Computed values

formula, space group, case, functional, remark, result, expt.
NaBa2Ta3O10, P4/mmm, -, B3LYP, -, computed min. direct gap 4.205 eV, -
TiGeO4, "Pnc2, orthorhombic", cell parameters taken from SnGeO4, HSE06 hybrid DFT, -, computed min. direct gap 3.886 eV, -
Hg2PBr, "R3m, rhombohedral", -, PET-MAD-S 1.6 (machine-learned potential), doubtful: it includes the strain energy of another functional's geometry, formation energy from the elements -0.18 eV/atom, -
tetragonal hafnia, -, -, r2SCAN meta-GGA, -, average volume per atom 10.9 Å³ per atom, HfO2 (P21/c): volume 11.53 Å³/atom (diffraction)
ordered AlP0.75As0.25, "Amm2, orthorhombic", -, DFT-LDA, -, S-wave velocity of the polycrystalline material 4.135 km s⁻¹; elastic Debye temperature θD 499.7 K, -
potassium bismuth hafnium sulfide KBiHf2S6, "P4/mmm, tetragonal", -, HSE06@PBE, -, computed min. direct gap 1.242 eV, -
W5GeSi2, "Ima2, orthorhombic", -, PET-MAD-S 1.6 (machine-learned potential), -, bulk modulus B0 250 GPa, -
CrCS, Pmn21, -, MACE-MPA-0 (machine-learned potential), doubtful: it relaxed to a cell whose proportions differ from the given one's by over 8%, average volume per atom 12.0 Å³ per atom, -